When Zr<sub>2</sub>HfN<sub>3</sub> in #71 ((100) biaxial strain, ε = +2%) is calculated with PET-OMat-S (machine-learned potential), the volume is 12.3 Å³/atom.

When WTiO<sub>5</sub> in #107 is calculated with DFT-PBE, the volume is 17.8 Å³/atom.

We ran revTPSS on rock salt ZrN in #225 and found that its volume is 12.0 Å³/atom. When it is measured, the volume is 11.99 Å³/atom (diffraction).

We ran DFT-PBE on ordered ZnS<sub>0.5</sub>Se<sub>0.5</sub> in #156 (uniaxial strain ε = -0.75% along [11-20]) and found that its volume is 21.8 Å³/atom.

When In4GaAlN6 in Cm is calculated with GFN1-xTB (tight binding), the volume is 15.6 Å³/atom.

When Tl<sub>2</sub>CaSi<sub>2</sub> in #99 is calculated with DFT-PBE, the volume is 30.0 Å³/atom.

We ran DFT-PBEsol on LiCs<sub>2</sub>AsI<sub>6</sub> in #123 ((001) biaxial strain, ε = +3%) and found that its volume is 40.3 Å³/atom.

We ran DFT-PBEsol on Cu<sub>4</sub>PdLa in #160 (under an applied pressure of 6 GPa) and found that its volume is 14.8 Å³/atom.